{"compound": "sodium chloride", "method": "r²SCAN", "calculated bandgap [eV]": 5.97, "experiment": "band gap = 8.5 eV (rock-salt, approximate)"}
{"compound": "MgHgSi2P4", "space_group": "I-4", "method": "HSE", "calculated bandgap [eV]": 2.20}
{"compound": "ferrotapiolite (iron(II) tantalate)", "method": "HSE", "calculated bandgap [eV]": 2.49}
{"compound": "CuHg2GaS4", "space_group": "I-4", "method": "HSE", "calculated bandgap [eV]": 1.02}
{"compound": "Sr2RhNbO6", "space_group": "R-3", "method": "HSE", "calculated bandgap [eV]": 2.90}
{"compound": "wurtzite-derived Zn2PN3", "method": "r²SCAN+rVV10", "calculated bandgap [eV]": 3.13, "experiment": "band gap = 3.8 eV (powder, 295 K, diffuse reflectance)"}
{"compound": "Cu2SiSe3", "space_group": "Cc", "method": "an optimally tuned hybrid with spin-orbit coupling", "calculated bandgap [eV]": 1.46}
{"compound": "BiAlS3", "space_group": "P21/m", "method": "HSE", "calculated bandgap [eV]": 1.89}
{"compound": "Na2Mg(SO4)2", "space_group": "P-3", "method": "HSE", "calculated bandgap [eV]": 7.19}
{"compound": "Ag2CdSiTe3Se", "space_group": "Cm", "method": "HSE", "calculated bandgap [eV]": 1.08}
{"compound": "monoclinic bismuth scandate", "method": "HSE", "calculated bandgap [eV]": 3.84}
{"compound": "NiGaO3", "space_group": "P-1", "method": "r²SCAN+U", "calculated bandgap [eV]": 0.70}